First-principles data

AgAl3Ba2In4 [P-4m2, No. 115] by r2SCAN => unit-cell parameter a 4.769 Å, cell parameter along the c axis 11.73 Å, density ρ 5.744 g/cm^3, average nearest-neighbour interatomic distance 2.970 Å
INdO [P4/nmm, No. 129], on the lattice of NdOAt by LDA+U => magnetic moment per atom 1.0 μB/atom
Hg3Mg3Se4Te2 [P3m1, No. 156] by WC => cell volume per atom 30 Å^3/atom
cubic CdF3K [Pm-3m, No. 221] by GW (G0W0 from PBE) => calculated smallest valence-to-conduction band gap at the same k-point 8.005 eV
In5Te6 [C2/m, No. 12] by MACE-MPA-0 (machine-learned potential) => B0 29 GPa
AgBi2F8 [C2/m, No. 12] by SevenNet-l3i5 (machine-learned potential) => cell volume per atom 14 Å^3/atom
BaF6Si [R-3, No. 148], on the lattice of SrSiF6 by optPBE-vdW (remark: doubtful) => hole effective mass mh* harmonically averaged over directions 3.229 m0
P [R-3m, No. 166], +2.4% uniaxial strain along [0001], other dimensions held by HSE06+D3 => calculated E_gap 3.8 eV; vs experiment: unstrained P (black phosphorus (orthorhombic), Cmce): band gap 0.33 eV (4.4 K, scanning tunneling spectroscopy)